Simulation summary

formula & space group & system & method & remark & result & experiment \\
\hline
ordered Mo₀.₇₅W₀.₂₅O₃ & Cm & - & PBE0 & doubtful: the cell and its end members may not have kept one structure & alloy formation enthalpy from the P-421m parent compounds WO₃ and MoO₃ 2.096 meV/atom & - \\
ScAgCr₂O₈ & I-4m2 & pressurized to 7.5 GPa & HSE06 & - & lattice parameter a 6.859 angstrom; unit-cell edge length c 5.980 angstrom; density 4.542 g/cm^3; mean nearest-neighbour distance 1.719 angstrom; smallest first-neighbour distance of silver 2.241 angstrom; maximum first-shell Ag–neighbour separation r_max 2.498 angstrom & - \\
HfNb₂Mo₃ & Cmmm & - & r2SCAN+SOC & - & theoretical electronic band gap 0.00 eV & - \\
K₂BaPtO₄ & I-4m2 & - & OFR2 & - & density of states within about 0.2 eV of the Fermi energy 1.402 states/eV per atom & - \\
BaAl₂Si₂ & P-3m1 & - & PBEsol & - & formation energy per atom -0.29 eV/atom & - \\
TaNbCu₃Ag₃ & P4mm & - & PBEsol & - & bulk modulus B0 167 GPa & - \\
AlS & R-3m & - & HSE06+D3(BJ) & - & theoretical electronic band gap 1.97 eV & - \\
CdSiF₆ & R-3 & - & HLE16 & - & theoretical minimum vertical band gap 7.363 eV & - \\
Ga3NSb2 & I-4m2 & - & HSE06 & - & density of states within about 0.2 eV of the Fermi energy 0.136 states/eV per atom & - \\
ZnCuGaAl & Cmme & - & r2SCAN & - & volume per atom 14.4 Å³ per atom & - \\
ordered TaZr₀.₅Ti₀.₅N₂ & Cmmm & - & PET-MAD-S 1.6 (machine-learned potential) & - & volume per atom 10.7 Å³ per atom & - \\
BeZnS2 & P-4m2 & at 3 GPa & PBEsol & - & ΔV/V0 -3.140 % & - \\
Ag3Cd2BiO6 & C2/m & -3% biaxial strain in the (010) plane & r2SCAN & - & maximum first-shell Bi–neighbour separation r_max 2.116 angstrom; relative change in the (010) interplanar spacing 3.497 % & - \\
RuRhAu2 & I-4m2 & - & SevenNet-0 (machine-learned potential) & without LO-TO splitting & highest-frequency Γ mode without LO–TO splitting 149 1/cm & - \\
ordered Nb₀.₂₅Ta₀.₇₅ & Immm & pressurized to 8 GPa & r2SCAN & - & theoretical electronic band gap 0.00 eV & - \\
ordered PbHf₀.₅Zr₀.₅O₃ & Imm2 & - & RS-DDH+SOC & - & theoretical minimum vertical band gap 3.260 eV & - \\
HfTi₂ & P-6m2 & - & vdW-DF3-opt1 & - & volume per atom 18.1 Å³ per atom & - \\
CsRbSrTe₂O₈ & R3m & - & r2SCAN+D3(BJ) & - & formation energy per atom -1.70 eV/atom & - \\
Al3W2V & P4/mmm & on the lattice of Ta3W2V & HSE06 & - & lowest optical phonon frequency at Γ (imaginary shown as negative) 105.6 1/cm & - \\
TiRu₂In & Fm-3m & - & PET-OMat-S (machine-learned potential) & without LO-TO splitting & highest-frequency Γ mode without LO–TO splitting 207 1/cm & - \\
Pb₃SnS₂Se₂ & Cmmm & pressurized to 6 GPa & optPBE-vdW & - & lowest optical phonon frequency at Γ (imaginary shown as negative) 29.63 1/cm & - \\
ordered Hf₀.₇₅Ti₀.₂₅Se₁.₂₅Te₀.₇₅ & P3m1 & pressurized to 2 GPa & BEEF-vdW & - & density of states within about 0.4 eV of the Fermi energy 0.316 states/eV per atom & - \\
GaP & I4/m & pressurized to 1 GPa & r2SCAN & without LO-TO splitting & highest-frequency Γ mode without LO–TO splitting 389 1/cm & GaP (zinc blende, F-43m) at ambient pressure: highest zone-centre phonon 367.3 cm⁻¹ (300 K, Raman scattering) \\
Zr2N2O & C2/m & - & r2SCAN+D3(BJ) & - & theoretical minimum vertical band gap 2.963 eV & - \\
TaRh₂ & Cmmm & +1.6% (001) biaxial strain & r2SCAN & - & volume per atom 15.1 Å³ per atom & - \\
HfZrCSe & P-6m2 & - & PET-OMAD-S (machine-learned potential) & - & lowest optical phonon frequency at Γ (imaginary shown as negative) 79.45 1/cm & - \\
FrRbK₂OI₂ & I4mm & - & r2SCAN+D3(BJ)-ATM & - & static dielectric constant ε0 6.3 & - \\
ordered Ta₀.₅Nb₁.₅Se & P4mm & - & r2SCAN+D3(BJ) & - & formation energy per atom -0.62 eV/atom & - \\
KIrSe₂ & R3m & - & BLYP & - & hole effective mass (harmonic mean over directions) 1.031 m_e & - \\
MgGa₂SiN₄ & I-42m & +3% (001) biaxial strain & PET-MAD-S 1.6 (machine-learned potential) & - & volume per atom 11.2 Å³ per atom & - \\
RbCdIrBr₄Cl₂ & C2 & - & r2SCAN+D3(BJ)-ATM+SOC & - & volume per atom 32.2 Å³ per atom & - \\
CuInCl₄ & I-4 & - & LDA & - & conduction-band effective mass 0.38 m_e & - \\